DFT results

[a calculation of effective masses (r2SCAN on HSE06+D3's structure, without spin-orbit coupling)] LuTeI (Pmmn, #59): effective hole mass mh* along the direction of smallest mass = 0.23 mₑ, VB1–VB2 splitting at the VBM = 0.27 eV, smallest vertical gap to the next band up among states near the conduction band edge = 0.00 eV, minimum energy spacing between the highest and second-highest valence bands near the band edge = 0.18 eV
[a calculation of effective masses (r2SCAN on HSE06's structure, without spin-orbit coupling)] Rb2CuPdCl5 (P4/mmm, #123): effective hole mass mh* along the direction of smallest mass = 0.86 mₑ, hole effective mass in the heaviest direction = 1.77 mₑ, VB1–VB2 splitting at the VBM = 0.38 eV, smallest vertical gap to the next band up among states near the conduction band edge = 3.26 eV, minimum energy spacing between the highest and second-highest valence bands near the band edge = 0.28 eV, r2SCAN max(me*, mh*) over all directions = 1.77 mₑ
[a calculation of effective masses (r2SCAN on HSE06's structure, without spin-orbit coupling)] BiCuOS (P4/nmm): effective hole mass mh* along the direction of smallest mass = 0.77 mₑ, hole effective mass in the heaviest direction = 2.81 mₑ, VB1–VB2 splitting at the VBM = 0.56 eV, smallest vertical gap to the next band up among states near the conduction band edge = 0.14 eV, minimum energy spacing between the highest and second-highest valence bands near the band edge = 0.36 eV, energy of the lowest opposite-spin conduction state above the conduction band minimum = 0.00 eV
[a calculation of effective masses (r2SCAN on HSE06's structure, without spin-orbit coupling)] Ba3SeS2 (P-3m1, #164): effective hole mass mh* along the direction of smallest mass = 1.09 mₑ, hole effective mass in the heaviest direction = 1.22 mₑ, VB1–VB2 splitting at the VBM = 0.00 eV, min[E_CB2(k) − E_CB1(k)] for k near the CBM (r2SCAN) = 1.38 eV, minimum energy spacing between the highest and second-highest valence bands near the band edge = 0.00 eV, energy of the lowest opposite-spin conduction state above the conduction band minimum = 0.00 eV
[a calculation of effective masses (r2SCAN on HSE06's structure, without spin-orbit coupling)] NaMn2AuP2 (I4mm): effective hole mass mh* along the direction of smallest mass = 0.34 mₑ, hole effective mass in the heaviest direction = 1.11 mₑ, valence-band DOS effective mass = 0.67 mₑ, VB1–VB2 splitting at the VBM = 0.20 eV, minimum energy spacing between the highest and second-highest valence bands near the band edge = 0.13 eV
[a calculation of effective masses (r2SCAN on HSE06+D3's structure, without spin-orbit coupling)] SbSBr (Pnma, #62): effective hole mass mh* along the direction of smallest mass = 0.62 mₑ, hole effective mass in the heaviest direction = 1.29 mₑ, VB1–VB2 splitting at the VBM = 0.39 eV, smallest vertical gap to the next band up among states near the conduction band edge = 0.00 eV, minimum energy spacing between the highest and second-highest valence bands near the band edge = 0.23 eV
[a calculation of effective masses (r2SCAN on HSE06's structure, without spin-orbit coupling)] RbZn4P3 (P4/mmm, #123): effective hole mass mh* along the direction of smallest mass = 0.53 mₑ, hole effective mass in the heaviest direction = 7.76 mₑ, VB1–VB2 splitting at the VBM = 0.00 eV, smallest vertical gap to the next band up among states near the conduction band edge = 1.23 eV, minimum energy spacing between the highest and second-highest valence bands near the band edge = 0.00 eV, r2SCAN mean effective mass m* of the heavier carrier type = 0.77 mₑ
[a calculation of effective masses (r2SCAN on HSE06's structure, without spin-orbit coupling)] LiZn2ScO4 (R-3m, #166): effective hole mass mh* along the direction of smallest mass = 1.55 mₑ, hole effective mass in the heaviest direction = 12.01 mₑ, VB1–VB2 splitting at the VBM = 0.00 eV, smallest vertical gap to the next band up among states near the conduction band edge = 1.03 eV, minimum energy spacing between the highest and second-highest valence bands near the band edge = 0.00 eV
[a calculation of effective masses (r2SCAN on HSE06's structure, without spin-orbit coupling)] chalcopyrite InAlAs2: effective hole mass mh* along the direction of smallest mass = 0.48 mₑ, hole effective mass in the heaviest direction = 0.50 mₑ, VB1–VB2 splitting at the VBM = 0.02 eV, smallest vertical gap to the next band up among states near the conduction band edge = 0.51 eV, minimum energy spacing between the highest and second-highest valence bands near the band edge = 0.00 eV, r2SCAN mean effective mass m* of the heavier carrier type = 0.49 mₑ
[a calculation of effective masses (r2SCAN on HSE06's structure, without spin-orbit coupling)] NaBaP (P-62m, #189): effective hole mass mh* along the direction of smallest mass = 0.21 mₑ, hole effective mass in the heaviest direction = 0.99 mₑ, VB1–VB2 splitting at the VBM = 0.42 eV, smallest vertical gap to the next band up among states near the conduction band edge = 0.45 eV, minimum energy spacing between the highest and second-highest valence bands near the band edge = 0.29 eV, r2SCAN mean effective mass m* of the heavier carrier type = 0.45 mₑ
[a calculation of effective masses (r2SCAN on HSE06+D3's structure, without spin-orbit coupling)] Lu2CBr2 (P-3m1): effective hole mass mh* along the direction of smallest mass = 1.12 mₑ, hole effective mass in the heaviest direction = 10.22 mₑ, VB1–VB2 splitting at the VBM = 0.00 eV, smallest vertical gap to the next band up among states near the conduction band edge = 3.65 eV, minimum energy spacing between the highest and second-highest valence bands near the band edge = 0.00 eV
[a calculation of effective masses (r2SCAN on HSE06+D3's structure, without spin-orbit coupling)] MoSe2 (P6_3/mmc, #194): effective hole mass mh* along the direction of smallest mass = 0.69 mₑ, hole effective mass in the heaviest direction = 1.36 mₑ, VB1–VB2 splitting at the VBM = 0.76 eV, smallest vertical gap to the next band up among states near the conduction band edge = 0.73 eV, minimum energy spacing between the highest and second-highest valence bands near the band edge = 0.24 eV [observed: MoSe2 (P63/mmc): hole mass 0.6 m_e (monolayer, 80 K, micro-ARPES)]
[a calculation of effective masses (r2SCAN on HSE06's structure, without spin-orbit coupling)] RbTlH2S2 (I4/m): effective hole mass mh* along the direction of smallest mass = 1.08 mₑ, hole effective mass in the heaviest direction = 2.23 mₑ, VB1–VB2 splitting at the VBM = 0.08 eV, smallest vertical gap to the next band up among states near the conduction band edge = 0.62 eV, minimum energy spacing between the highest and second-highest valence bands near the band edge = 0.04 eV
[r2SCAN+rVV10] Li2BaAs2 (I4/mmm): effective hole mass mh* along the direction of smallest mass = 0.39 mₑ, hole effective mass in the heaviest direction = 0.52 mₑ, valence-band DOS effective mass = 1.59 mₑ, VB1–VB2 splitting at the VBM = 0.77 eV, minimum energy spacing between the highest and second-highest valence bands near the band edge = 0.00 eV, splitting between the spin-up and spin-down valence band maxima = 0.00 eV
[a calculation of effective masses (r2SCAN on HSE06's structure, without spin-orbit coupling)] spinel Cd2SiO4: effective hole mass mh* along the direction of smallest mass = 1.66 mₑ, hole effective mass in the heaviest direction = 1.66 mₑ, VB1–VB2 splitting at the VBM = 0.00 eV, smallest vertical gap to the next band up among states near the conduction band edge = 1.95 eV, minimum energy spacing between the highest and second-highest valence bands near the band edge = 0.00 eV
[a calculation of effective masses (r2SCAN on HSE06's structure, without spin-orbit coupling)] ZnAlAsSe (Pmm2, #25): effective hole mass mh* along the direction of smallest mass = 0.16 mₑ, hole effective mass in the heaviest direction = 5.15 mₑ, VB1–VB2 splitting at the VBM = 0.42 eV, smallest vertical gap to the next band up among states near the conduction band edge = 0.77 eV, minimum energy spacing between the highest and second-highest valence bands near the band edge = 0.34 eV, r2SCAN mean effective mass m* of the heavier carrier type = 0.41 mₑ
[r2SCAN+rVV10] K3AuSO4 (P-43m, #215): effective hole mass mh* along the direction of smallest mass = 0.83 mₑ, hole effective mass in the heaviest direction = 0.83 mₑ, valence-band DOS effective mass = 0.78 mₑ, VB1–VB2 splitting at the VBM = 0.53 eV, minimum energy spacing between the highest and second-highest valence bands near the band edge = 0.44 eV, splitting between the spin-up and spin-down valence band maxima = 0.00 eV
[a calculation of effective masses (r2SCAN on HSE06+D3's structure, without spin-orbit coupling)] LuBr3 (R-3, #148): effective hole mass mh* along the direction of smallest mass = 0.56 mₑ, hole effective mass in the heaviest direction = 3.04 mₑ, VB1–VB2 splitting at the VBM = 0.18 eV, smallest vertical gap to the next band up among states near the conduction band edge = 0.06 eV, minimum energy spacing between the highest and second-highest valence bands near the band edge = 0.10 eV, r2SCAN mean effective mass m* of the heavier carrier type = 1.42 mₑ
[a calculation of effective masses (r2SCAN on HSE06+D3's structure, without spin-orbit coupling)] PbSnI4 (C2/m): effective hole mass mh* along the direction of smallest mass = 0.64 mₑ, hole effective mass in the heaviest direction = 1.17 mₑ, VB1–VB2 splitting at the VBM = 1.29 eV, smallest vertical gap to the next band up among states near the conduction band edge = 0.34 eV, minimum energy spacing between the highest and second-highest valence bands near the band edge = 0.52 eV, energy of the lowest opposite-spin conduction state above the conduction band minimum = 0.00 eV
[r2SCAN+D4] Zr2N2IBr (Pmm2): effective hole mass mh* along the direction of smallest mass = 0.20 mₑ, hole effective mass in the heaviest direction = 26.06 mₑ, VB1–VB2 splitting at the VBM = 0.28 eV, hole effective mass averaged in the layer plane = 0.39 mₑ
[a calculation of effective masses (r2SCAN on HSE06's structure, without spin-orbit coupling)] Ba2Si (Pnma, #62): effective hole mass mh* along the direction of smallest mass = 0.22 mₑ, hole effective mass in the heaviest direction = 1.22 mₑ, VB1–VB2 splitting at the VBM = 0.29 eV, smallest vertical gap to the next band up among states near the conduction band edge = 0.58 eV, minimum energy spacing between the highest and second-highest valence bands near the band edge = 0.19 eV, energy of the lowest opposite-spin conduction state above the conduction band minimum = 0.00 eV
[r²SCAN] Cu2HgZrSe4 (I-42m): effective hole mass mh* along the direction of smallest mass = 1.49 mₑ, hole effective mass in the heaviest direction = 2.24 mₑ, valence-band DOS effective mass = 3.23 mₑ, VB1–VB2 splitting at the VBM = 0.00 eV, minimum energy spacing between the highest and second-highest valence bands near the band edge = 0.00 eV, splitting between the spin-up and spin-down valence band maxima = 0.00 eV
[r²SCAN] Li4MgP2 (Pmm2, #25): effective hole mass mh* along the direction of smallest mass = 0.30 mₑ, hole effective mass in the heaviest direction = 3.89 mₑ, valence-band DOS effective mass = 1.33 mₑ, VB1–VB2 splitting at the VBM = 0.10 eV, minimum energy spacing between the highest and second-highest valence bands near the band edge = 0.04 eV, splitting between the spin-up and spin-down valence band maxima = 0.00 eV
[a calculation of effective masses (r2SCAN on HSE06's structure, without spin-orbit coupling)] Al4CO4 (Cmc21): effective hole mass mh* along the direction of smallest mass = 5.62 mₑ, hole effective mass in the heaviest direction = 17.43 mₑ, VB1–VB2 splitting at the VBM = 0.00 eV, min[E_CB2(k) − E_CB1(k)] for k near the CBM (r2SCAN) = 1.64 eV, minimum energy spacing between the highest and second-highest valence bands near the band edge = 0.00 eV, energy of the lowest opposite-spin conduction state above the conduction band minimum = 0.00 eV
[a calculation of effective masses (r2SCAN on HSE06's structure, without spin-orbit coupling)] MgIn2S4 (Imma): effective hole mass mh* along the direction of smallest mass = 1.19 mₑ, hole effective mass in the heaviest direction = 1.78 mₑ, VB1–VB2 splitting at the VBM = 0.34 eV, smallest vertical gap to the next band up among states near the conduction band edge = 0.43 eV, minimum energy spacing between the highest and second-highest valence bands near the band edge = 0.00 eV, r2SCAN mean effective mass m* of the heavier carrier type = 1.38 mₑ
[a calculation of effective masses (r2SCAN on HSE06+D3's structure, without spin-orbit coupling)] GaAlSe3 (Cmc2_1, #36): effective hole mass mh* along the direction of smallest mass = 0.49 mₑ, hole effective mass in the heaviest direction = 1.86 mₑ, VB1–VB2 splitting at the VBM = 0.26 eV, smallest vertical gap to the next band up among states near the conduction band edge = 0.47 eV, minimum energy spacing between the highest and second-highest valence bands near the band edge = 0.19 eV, energy of the lowest opposite-spin conduction state above the conduction band minimum = 0.00 eV
[a calculation of effective masses (r2SCAN on HSE06's structure, without spin-orbit coupling)] CuScTe2 (P3m1): effective hole mass mh* along the direction of smallest mass = 0.276 mₑ, hole effective mass in the heaviest direction = 0.522 mₑ, VB1–VB2 splitting at the VBM = 0.00 eV
[a calculation of effective masses (r2SCAN on HSE06's structure, without spin-orbit coupling)] GaAlO3 (R3c, #161): effective hole mass mh* along the direction of smallest mass = 1.85 mₑ, hole effective mass in the heaviest direction = 2.62 mₑ, VB1–VB2 splitting at the VBM = 0.21 eV, smallest vertical gap to the next band up among states near the conduction band edge = 3.05 eV, minimum energy spacing between the highest and second-highest valence bands near the band edge = 0.00 eV
[a calculation of effective masses (r2SCAN on HSE06's structure, without spin-orbit coupling)] Rb2TlSbBr6 (Fm-3m): effective hole mass mh* along the direction of smallest mass = 0.159 mₑ, hole effective mass in the heaviest direction = 0.159 mₑ, VB1–VB2 splitting at the VBM = 2.11 eV, mean effective mass m* of the heavier charge carrier = 0.31 mₑ
[a calculation of effective masses (r2SCAN on HSE06's structure, without spin-orbit coupling)] SrLaON (P4/mmm): effective hole mass mh* along the direction of smallest mass = 0.49 mₑ, hole effective mass in the heaviest direction = 1.74 mₑ, VB1–VB2 splitting at the VBM = 0.00 eV, smallest vertical gap to the next band up among states near the conduction band edge = 2.43 eV, minimum energy spacing between the highest and second-highest valence bands near the band edge = 0.00 eV, energy of the lowest opposite-spin conduction state above the conduction band minimum = 0.00 eV
[a calculation of effective masses (r2SCAN on HSE06's structure, without spin-orbit coupling)] GaSnSbO6 (Cm, #8): effective hole mass mh* along the direction of smallest mass = 2.03 mₑ, hole effective mass in the heaviest direction = 14.8 mₑ, VB1–VB2 splitting at the VBM = 0.22 eV, min[E_CB2(k) − E_CB1(k)] for k near the CBM (r2SCAN) = 3.23 eV, minimum energy spacing between the highest and second-highest valence bands near the band edge = 0.08 eV
[a calculation of effective masses (r2SCAN on HSE06's structure, without spin-orbit coupling)] Ba2CdWO6 (R-3, #148): effective hole mass mh* along the direction of smallest mass = 0.91 mₑ, hole effective mass in the heaviest direction = 1.01 mₑ, VB1–VB2 splitting at the VBM = 0.32 eV, smallest vertical gap to the next band up among states near the conduction band edge = 0.45 eV, minimum energy spacing between the highest and second-highest valence bands near the band edge = 0.00 eV